Simulation summary

LAK run on C4Hf3Mo (Pmmm, #47) finished: mean density of states in a window of roughly ±0.2 eV centred on EF = 0.340 states/eV per atom
GGA-PBEsol run on Co2Mg2Y (I4/mmm, #139) finished: transverse wave speed cT in a polycrystalline solid = 2.426 km s⁻¹, Debye temperature from elastic constants = 311.6 K
GGA-PBEsol run on AlZr3 (P-6m2, #187) finished: formation enthalpy = -0.10 eV atom⁻¹
SCAN0 run on magnesium orthogermanate (Imma, #74), pressurized to 16 GPa finished: calculated direct band gap = 6.409 eV [experiment: Mg2GeO4 (spinel, Fd-3m): optical gap = 5.1 eV (film, spectroscopic ellipsometry)]
HSE run on AgAlS4Zn2 (I-42m, #121) finished: calculated VBM–CBM gap = 3.11 eV
optB88-vdW run on ceria (cerium(IV) oxide) (Fm-3m, #225), sheared by +3% between the [001] and [110] axes finished: calculated direct band gap = 1.106 eV [experiment: unstrained CeO2 (cubic fluorite, Fm-3m): smallest direct gap = 3.27 eV (powder, UV-vis absorption)]
GGA-PBEsol run on GeInS (P4/nmm, #129) finished: formation enthalpy = -0.11 eV atom⁻¹
SCAN+rVV10 run on B2Ga3P3Sb2 (R3m, #160), ε_biax = +0.5% in the (0001) plane finished: calculated VBM–CBM gap = 0.00 eV
OFR2 run on ScCoC2 (Amm2), on the lattice of YCoC2 finished: mean density of states in a window of roughly ±0.2 eV centred on EF = 0.449 states/eV per atom, mean Fermi velocity ⟨vF⟩ = 2.523 10⁵ m/s
HSE06+D3(BJ) run on P2S (P21/m, #11) (remark: doubtful: it includes the strain energy of another functional's geometry) finished: formation enthalpy = -0.11 eV atom⁻¹ [experiment: P4S2 (phase not stated): formation enthalpy = -104 kJ/mol (298 K)]
HSE run on La2N (P-3m1, #164) finished: formation enthalpy = -0.90 eV atom⁻¹
OFR2 run on IrPtScSn (I-4m2, #119) finished: mean density of states in a window of roughly ±0.2 eV centred on EF = 0.251 states/eV per atom, mean Fermi velocity ⟨vF⟩ = 3.280 10⁵ m/s
GGA-PBEsol run on zinc blende gallium antimonide (F-43m, #216), sheared by +2.4% between the [001] and [110] axes (remark: without LO-TO splitting) finished: highest-frequency Γ mode without LO–TO splitting = 222 cm⁻¹ [experiment: GaSb (F-43m): highest zone-centre phonon = 226 cm⁻¹ (by Raman scattering, on a bulk sample)]
HSE run on hexagonal AlPdY finished: V/N = 19.9 Å3/atom
SCAN run on B20 AlPd, sheared by +2.25% between the [110] and [001] axes finished: mean density of states in a window of roughly ±0.2 eV centred on EF = 0.251 states/eV per atom
PET-OMat-S (machine-learned potential) run on Cu3In2Ni (P-3m1, #164) finished: frequency of the lowest Γ-point optical mode (negative values denote imaginary frequencies) = 71.11 cm⁻¹
HSE run on Ag2Sb (Fm-3m, #225) finished: formation enthalpy = 0.08 eV atom⁻¹
HSE run on KRb3Se4Zn2 (Cm, #8) finished: mass per unit volume = 3.835 g/cm3, nearest-neighbor distance averaged over all atoms = 2.888 Å, unit-cell parameter a = 15.38 Å, unit-cell edge length b = 6.577 Å, unit-cell edge length c = 7.174 Å, β angle of the conventional unit cell = 117.7 degrees
r²SCAN+SOC run on Fe2GaV (Fm-3m) (remark: doubtful: the gap is so narrow that the bands may be crossed or inverted) finished: calculated VBM–CBM gap = 0.04 eV
r²SCAN run on AgAlF6Tl2 (Fm-3m, #225) finished: V/N = 15.3 Å3/atom
r²SCAN run on Al2GaN3 (Immm, #71) finished: unit-cell parameter a = 2.900 Å, unit-cell edge length b = 4.102 Å, unit-cell edge length c = 8.705 Å, mass per unit volume = 5.315 g/cm3, nearest-neighbor distance averaged over all atoms = 2.025 Å, distance from gallium to the closest atom in its first coordination shell = 2.051 Å
vdW-DF2 run on SrZn2Pd3 (P6/mmm) (remark: doubtful: the cell and its end members may not have kept one structure) finished: mixing enthalpy with respect to P6/mmm SrZn5 and P6/mmm SrPd5 = -323.6 meV/atom
r²SCAN run on La2P2PdPt (P-6m2, #187), ε_biax = +1% in the (0001) plane finished: V/N = 21.4 Å3/atom
N12 run on Ba2Cu3S5 (Cmmm, #65), ε_biax = +2% in the (001) plane finished: calculated VBM–CBM gap = 0.00 eV